Calculated properties

According to r²SCAN, La2B4O9 [P-1] (temp. 600 K) has an a-axis lattice thermal conductivity of 3.6 W/m·K, a κ_L,b of 2.8 W/m·K and a c-axis phonon thermal conductivity k_ph of 3.0 W/m·K. At the r²SCAN level, Cs2HfGe3O9 [P63/m] (temp. 300 K) shows an a-axis lattice thermal conductivity of 1.2 W/m·K, a κ_L,b of 1.2 W/m·K and a c-axis phonon thermal conductivity k_ph of 1.5 W/m·K. According to r²SCAN, MnGa2SeS3 [P1] (temp. 300 K) has a lattice thermal conductivity κ_L of 9.2 W/m·K, a k_L (no isotope scattering) of 9.4 W/m·K, a lattice thermal conductivity κ_L for 100 nm grains of 4.3 W/m·K, a thermal diffusivity α (lattice only) of 5.5 mm²/s, a heat capacity at constant volume (C_v) of 1.66 MJ/(m³ K) and a mode-heat-capacity-weighted average anharmonic linewidth as a percentage of frequency of 1.1. According to r2SCAN+U, SrBiMnFeO6 [R3] (at 300 K) has a lattice thermal conductivity κ_L of 2.8 W/m·K, a k_L (no isotope scattering) of 2.8 W/m·K, a lattice thermal conductivity κ_L for 100 nm grains of 2.0 W/m·K, a thermal diffusivity α (lattice only) of 0.96 mm²/s, a heat capacity at constant volume (C_v) of 2.86 MJ/(m³ K) and a mode-heat-capacity-weighted average anharmonic linewidth as a percentage of frequency of 4.3. At the r2SCAN+rVV10 level, Zn2In2S5 [R3m] (temp. 300 K) shows a lattice thermal conductivity κ_L of 3.4 W/m·K, a k_L (no isotope scattering) of 3.4 W/m·K, a lattice thermal conductivity κ_L for 100 nm grains of 2.3 W/m·K, a thermal diffusivity α (lattice only) of 2.0 mm²/s, a heat capacity at constant volume (C_v) of 1.73 MJ/(m³ K) and a mode-heat-capacity-weighted average anharmonic linewidth as a percentage of frequency of 4.0. At the r²SCAN level, marcasite FeS2 [Pnnm] (at 300 K) shows a lattice thermal conductivity κ_L of 58 W/m·K, a k_L (no isotope scattering) of 64 W/m·K, a lattice thermal conductivity κ_L for 100 nm grains of 35 W/m·K, a thermal diffusivity α (lattice only) of 23 mm²/s, a heat capacity at constant volume (C_v) of 2.51 MJ/(m³ K) and a mode-heat-capacity-weighted average anharmonic linewidth as a percentage of frequency of 0.16. When FeS2 (pyrite, Pa-3) is measured, the thermal conductivity is 37.9 W/(m K) (273 K). At the r²SCAN level, LiInGeO4 [Pnma] (at 300 K) shows an a-axis lattice thermal conductivity of 2.5 W/m·K, a κ_L,b of 3.8 W/m·K and a c-axis phonon thermal conductivity k_ph of 3.4 W/m·K. According to r²SCAN, LiAlGe [F-43m] (at 600 K) has a lattice thermal conductivity κ_L of 8.4 W/m·K, a k_L (no isotope scattering) of 8.6 W/m·K, a lattice thermal conductivity κ_L for 100 nm grains of 5.2 W/m·K, a thermal diffusivity α (lattice only) of 3.7 mm²/s, a heat capacity at constant volume (C_v) of 2.26 MJ/(m³ K) and a mode-heat-capacity-weighted average anharmonic linewidth as a percentage of frequency of 2.1. At the r²SCAN level, SrCaGe [Pnma] (temp. 600 K) shows a lattice thermal conductivity κ_L of 0.94 W/m·K, a k_L (no isotope scattering) of 0.95 W/m·K, a lattice thermal conductivity κ_L for 100 nm grains of 0.83 W/m·K, a thermal diffusivity α (lattice only) of 0.70 mm²/s, a heat capacity at constant volume (C_v) of 1.35 MJ/(m³ K) and a mode-heat-capacity-weighted average anharmonic linewidth as a percentage of frequency of 3.5. According to r²SCAN, CaMgSi [Pnma] (at 600 K) has a lattice thermal conductivity κ_L of 2.8 W/m·K, a k_L (no isotope scattering) of 2.9 W/m·K, a lattice thermal conductivity κ_L for 100 nm grains of 2.4 W/m·K, a thermal diffusivity α (lattice only) of 1.6 mm²/s, a heat capacity at constant volume (C_v) of 1.78 MJ/(m³ K) and a mode-heat-capacity-weighted average anharmonic linewidth as a percentage of frequency of 2.4. According to r²SCAN, La2Zn2SbAsO2 [P4mm] (temp. 300 K) has a lattice thermal conductivity κ_L of 4.4 W/m·K, a k_L (no isotope scattering) of 4.4 W/m·K, a lattice thermal conductivity κ_L for 100 nm grains of 3.0 W/m·K, a thermal diffusivity α (lattice only) of 2.3 mm²/s, a heat capacity at constant volume (C_v) of 1.88 MJ/(m³ K) and a mode-heat-capacity-weighted average anharmonic linewidth as a percentage of frequency of 2.4. According to r²SCAN, ordered Cd0.5Zn0.5Se0.5S0.5 [R3m] (temp. 300 K) has a lattice thermal conductivity κ_L of 5.7 W/m·K, a k_L (no isotope scattering) of 5.8 W/m·K, a lattice thermal conductivity κ_L for 100 nm grains of 2.9 W/m·K, a thermal diffusivity α (lattice only) of 3.5 mm²/s, a heat capacity at constant volume (C_v) of 1.63 MJ/(m³ K) and a mode-heat-capacity-weighted average anharmonic linewidth as a percentage of frequency of 3.2. At the r²SCAN level, T′-praseodymium cuprate (temp. 300 K) shows a lattice thermal conductivity κ_L of 7.4 W/m·K, a k_L (no isotope scattering) of 7.4 W/m·K, a lattice thermal conductivity κ_L for 100 nm grains of 5.3 W/m·K, a thermal diffusivity α (lattice only) of 3.0 mm²/s, a heat capacity at constant volume (C_v) of 2.48 MJ/(m³ K) and a mode-heat-capacity-weighted average anharmonic linewidth as a percentage of frequency of 2.6. At the r2SCAN+rVV10 level, Ba3SeF3 [R-3] (temp. 300 K) shows an a-axis lattice thermal conductivity of 3.0 W/m·K, a κ_L,b of 3.0 W/m·K and a c-axis phonon thermal conductivity k_ph of 3.1 W/m·K. At the r2SCAN+rVV10 level, KPt2Se3 [R-3m] (at 300 K) shows an a-axis lattice thermal conductivity of 4.9 W/m·K, a κ_L,b of 4.9 W/m·K and a c-axis phonon thermal conductivity k_ph of 0.98 W/m·K. At the r²SCAN level, Ca3GeO [Pnma] (at 600 K) shows an a-axis lattice thermal conductivity of 1.6 W/m·K, a κ_L,b of 1.5 W/m·K and a c-axis phonon thermal conductivity k_ph of 1.6 W/m·K. At the r2SCAN+U level, Ni3O4 [Cmmm] (temp. 300 K) shows a lattice thermal conductivity κ_L of 24 W/m·K, a k_L (no isotope scattering) of 25 W/m·K, a lattice thermal conductivity κ_L for 100 nm grains of 13 W/m·K, a thermal diffusivity α (lattice only) of 7.8 mm²/s, a heat capacity at constant volume (C_v) of 3.06 MJ/(m³ K) and a mode-heat-capacity-weighted average anharmonic linewidth as a percentage of frequency of 1.1. At the r²SCAN level, CuInMo2O8 [C2/c] (temp. 600 K) shows an a-axis lattice thermal conductivity of 1.7 W/m·K, a κ_L,b of 1.2 W/m·K and a c-axis phonon thermal conductivity k_ph of 2.7 W/m·K. According to r²SCAN, Ca4MgSi2N6 [Fddd] (temp. 300 K) has an a-axis lattice thermal conductivity of 5.0 W/m·K, a κ_L,b of 2.9 W/m·K and a c-axis phonon thermal conductivity k_ph of 3.0 W/m·K. At the r²SCAN level, RuO2 [P42/mnm] (at 600 K) shows an a-axis lattice thermal conductivity of 19 W/m·K, a κ_L,b of 19 W/m·K and a c-axis phonon thermal conductivity k_ph of 35 W/m·K. At the r²SCAN level, BaCaAlF7 [P2/c] (at 300 K) shows an a-axis lattice thermal conductivity of 1.6 W/m·K, a κ_L,b of 1.5 W/m·K and a c-axis phonon thermal conductivity k_ph of 1.4 W/m·K. According to r²SCAN, La4Cu6MnS10 [P-1] (temp. 300 K) has a lattice thermal conductivity κ_L of 0.83 W/m·K, a k_L (no isotope scattering) of 0.84 W/m·K, a lattice thermal conductivity κ_L for 100 nm grains of 0.73 W/m·K, a thermal diffusivity α (lattice only) of 0.42 mm²/s, a heat capacity at constant volume (C_v) of 2.00 MJ/(m³ K) and a mode-heat-capacity-weighted average anharmonic linewidth as a percentage of frequency of 7.8. At the r2SCAN+U+rVV10 level, CdCl2-type NiCl2 [R-3m] (at 600 K) shows an a-axis lattice thermal conductivity of 7.0 W/m·K, a κ_L,b of 7.0 W/m·K and a c-axis phonon thermal conductivity k_ph of 0.72 W/m·K. According to r2SCAN+U, orthorhombic praseodymium orthochromite (temp. 600 K) has a lattice thermal conductivity κ_L of 3.9 W/m·K, a k_L (no isotope scattering) of 3.9 W/m·K, a lattice thermal conductivity κ_L for 100 nm grains of 2.8 W/m·K, a thermal diffusivity α (lattice only) of 1.2 mm²/s, a heat capacity at constant volume (C_v) of 3.30 MJ/(m³ K) and a mode-heat-capacity-weighted average anharmonic linewidth as a percentage of frequency of 3.8. According to r2SCAN+rVV10, cesium hexachlororhenate(IV) [Fm-3m] (temp. 300 K) has a lattice thermal conductivity κ_L of 0.86 W/m·K, a k_L (no isotope scattering) of 0.88 W/m·K, a lattice thermal conductivity κ_L for 100 nm grains of 0.71 W/m·K, a thermal diffusivity α (lattice only) of 0.65 mm²/s, a heat capacity at constant volume (C_v) of 1.34 MJ/(m³ K) and a mode-heat-capacity-weighted average anharmonic linewidth as a percentage of frequency of 4.7. At the r2SCAN+rVV10 level, Cu(IO3)2·2H2O [P21/c] (temp. 300 K) shows an a-axis lattice thermal conductivity of 2.8 W/m·K, a κ_L,b of 2.0 W/m·K and a c-axis phonon thermal conductivity k_ph of 2.2 W/m·K. According to r²SCAN, Y4TiSi2O9F6 [Cmcm] (at 600 K) has a lattice thermal conductivity κ_L of 2.5 W/m·K, a k_L (no isotope scattering) of 2.5 W/m·K, a lattice thermal conductivity κ_L for 100 nm grains of 2.2 W/m·K, a thermal diffusivity α (lattice only) of 0.85 mm²/s, a heat capacity at constant volume (C_v) of 3.00 MJ/(m³ K) and a mode-heat-capacity-weighted average anharmonic linewidth as a percentage of frequency of 4.2. According to r²SCAN, Gd3AlCrS7 [P1] (temp. 600 K) has a lattice thermal conductivity κ_L of 0.75 W/m·K, a k_L (no isotope scattering) of 0.75 W/m·K, a lattice thermal conductivity κ_L for 100 nm grains of 0.67 W/m·K, a thermal diffusivity α (lattice only) of 0.39 mm²/s, a heat capacity at constant volume (C_v) of 1.92 MJ/(m³ K) and a mode-heat-capacity-weighted average anharmonic linewidth as a percentage of frequency of 6.7. At the r²SCAN level, Ga3O3(PO4) [R3m] (temp. 600 K) shows an a-axis lattice thermal conductivity of 3.1 W/m·K, a κ_L,b of 3.1 W/m·K and a c-axis phonon thermal conductivity k_ph of 2.7 W/m·K. According to r²SCAN, La3YSc4O12 [Pm] (temp. 600 K) has a lattice thermal conductivity κ_L of 2.2 W/m·K, a k_L (no isotope scattering) of 2.2 W/m·K, a lattice thermal conductivity κ_L for 100 nm grains of 1.8 W/m·K, a thermal diffusivity α (lattice only) of 0.72 mm²/s, a heat capacity at constant volume (C_v) of 2.99 MJ/(m³ K) and a mode-heat-capacity-weighted average anharmonic linewidth as a percentage of frequency of 6.5. At the r²SCAN level, Li2ZrTeO6 [R3] (temp. 300 K) shows an a-axis lattice thermal conductivity of 7.1 W/m·K, a κ_L,b of 7.1 W/m·K and a c-axis phonon thermal conductivity k_ph of 7.6 W/m·K. When Li2ZrTeO6 (R3) is measured, the thermal conductivity is 4.14 W/(m K) (in the basal plane, 295 K) and the thermal conductivity is 4.86 W/(m K) (along c, 295 K). According to r2SCAN+rVV10, ordered Mg0.2Hg0.4Cd0.4Te [I-4m2] (temp. 300 K) has a lattice thermal conductivity κ_L of 0.68 W/m·K, a k_L (no isotope scattering) of 0.69 W/m·K, a lattice thermal conductivity κ_L for 100 nm grains of 0.56 W/m·K, a thermal diffusivity α (lattice only) of 0.58 mm²/s, a heat capacity at constant volume (C_v) of 1.17 MJ/(m³ K) and a mode-heat-capacity-weighted average anharmonic linewidth as a percentage of frequency of 5.8.